DFT results

Within PBE+D3(BJ), ordered MoS0.75Se1.25 (P3m1, no. 156) (ε_biax = -1.6% in the (0001) plane) is found to have a lattice parameter a of 3.177 Å, a lattice parameter c of 25.13 Å, a crystal density of 6.613 g/cm^3, an average nearest-neighbor distance of 2.455 Å, a shortest bond length from Mo to its first coordination sphere of 2.396 Å and a distance from Mo to its farthest first-shell neighbor of 2.518 Å.
sodium niobium oxide (NaNbO3) (R3c, no. 161) was studied in SevenNet-0+D3(BJ) (machine-learned potential), where its C44 equals 34.03 GPa, its Poisson's ratio (Hill) equals 0.326, its polycrystalline longitudinal sound velocity equals 6.176 km s⁻¹, its vt (polycrystal) equals 3.141 km s⁻¹ and its Debye temperature derived from elastic moduli equals 454.8 K.
A sheet of PtS2 was studied in DFT (PBEsol), where its lowest zone-center optical phonon frequency (negative if imaginary) equals 298.5 cm-1.
TiCoLa2S6 (P4/mmm, no. 123) was studied in WC (remark: doubtful), where its mean density of states in a window of roughly ±0.2 eV centred on EF equals 0.240 states/eV per atom.
SnCdPbH2 (P3m1, no. 156) was studied in vdW-DF-cx (remark: without LO-TO splitting), where its ω_max(Γ) equals 1311 cm-1.
Within r2SCAN meta-GGA, lead(II) carbonate (PbCO3) (R3m, no. 160) is found to have a mean atomic volume of 13 Å3/atom. Experimentally, PbCO3 (Pnma) has a volume of 13.50 Å³/atom (diffraction).
Within HSE06 hybrid DFT, NiBr2 (P-3m1) (at 3 GPa) is found to have a highest spin magnetic moment among all atomic sites of 1.629 μ_B. In the lab, NiBr2 (R-3m) at ambient pressure shows an ordered moment of 2 μB (for Ni).
Within DFT (PBE), Mn3Er3Sb4 (Fdd2, no. 43) is found to have a mean atomic volume of 23 Å3/atom.
Within DFT (PBEsol), LaScAl2O6 (I-42m) is found to have a me* of 1.30 m_e.
Within DFT-LDA, ordered AlP0.5As0.5 (R3m, no. 160) is found to have a me* of 0.31 m_e.
Within HSE06@PBE, ordered Ge1.5Si1.5N4 (C2, no. 5) (ε = -4.5% along [001], all other strain components zero) is found to have a theoretical min. direct gap of 4.726 eV.
CuPt-type In0.5Ga0.5P was studied in DFT (PBEsol) (remark: without LO-TO splitting), where its ω_max(Γ) equals 352 cm-1. In the lab, In0.5Ga0.5P (alloy, F-43m) shows a highest zone-centre phonon of 372 cm⁻¹ (infrared transmission).